First-principles data

Q: What does PBE+D3(BJ) give for a two-dimensional structure of Nb2S5Se5W3 (space group Cm) (1 layer)?
A: The cleaving energy is 0.57 J/m2.

Q: What does HSE06@PBE give for the (100) surface of PbFBr (space group P4/nmm) (4.1 Å film)?
A: The ionization energy is 7.56 eV.

Task: estimate the PET-OMAD-S (machine-learned potential) result for Ag3CuRu4 (space group R-3m).
Answer: bulk modulus 209 GPa

Task: estimate the PBEsol+D3 result for a two-dimensional structure of BiS3Sb (space group Cm) (1 layer).
Answer: ionization energy 6.07 eV

Task: estimate the DFT (PBE) result for the (1 1 0) face of BaFe2S3 (space group Cmcm) (20.3 Å film) (remark: doubtful).
Answer: specific surface energy 0.32 J/m2

Task: estimate the DFT (PBEsol) result for Li3Ag3Sn2 (space group Pmm2).
Answer: near-Fermi-level density of states (DOS, window half-width ≈ 0.4 eV) 0.271 states/eV per atom

As measured, undoped CdGa2Se4 (I-4) has a band gap of 2.43 eV.
Task: estimate the DFT (PBEsol) result for a neutral Se-site vacancy in defect chalcopyrite CdGa2Se4 (under +3% of biaxial strain in the (001) plane, 35-atom cell).
Answer: calculated widest gap in the density of states around E_F 1.449 eV and calculated energy of the lowest unoccupied state relative to the highest occupied state 1.449 eV

Task: estimate the DFT (PBE) result for a neutral Mn-on-Sn antisite in ilmenite-type MnSnO3 (space group R-3) (40-atom cell).
Answer: average outward displacement of the defect's nearest neighbors -0.134 Å and largest host-atom relaxation distance 0.213 Å

Task: estimate the MS2 result for HfTiGe2 (space group Amm2).
Answer: near-Fermi-level density of states (DOS, window half-width ≈ 0.2 eV) 0.418 states/eV per atom and mean Fermi speed 4.159 10⁵ m/s

Task: estimate the MACE-MPA-0 (machine-learned potential) result for Al8Co4Ni2PtRh (space group I4/mmm).
Answer: atomic volume 12.3 Å³ per atom

Q: What does DFT (PBEsol) give for the (11-20) face of Ge4NiRu (space group R-3m) (6.1 Å film)?
A: The average nearest-neighbor distance ⟨d_NN⟩ is 2.437 Å, the height difference between the highest and lowest nuclei in the film is 4.086 Å and the minimum nearest-neighbour distance is 2.391 Å.

Q: What does DFT (PBE) give for the (11-20) face of InO4ScZn (space group R3m) (3.4 Å film)?
A: The conduction band minimum below the vacuum level is 3.20 eV.

Q: What does PBE0@PBE give for the (110) surface of MgTe (space group Fm-3m) (4.2 Å film)?
A: The ionization energy is 5.83 eV.

Task: estimate the DFT (PBEsol) result for B substituting for N (next to 4 Nb and 2 Ti) in TiNbCN (space group I-4m2) (12.5% B).
Answer: a 4.353 Å, c lattice constant 8.724 Å, mean dopant–neighbour distance over the 6 closest atoms 2.194 Å and volumetric strain based on volume per atom 0.990 %

Task: estimate the r²SCAN+rVV10 result for a neutral As antisite on the Ga site (site 3 of 3) in AlAs6Ga5 (space group R3) (48-atom cell).
Answer: highest spin magnetic moment among all atomic sites 0.000 Bohr magnetons

Q: What does PET-OMAD-S+D3(BJ) (machine-learned potential) give for Hf2ZrSSe5 (space group Cm)?
A: The atomic volume is 22.2 Å³ per atom.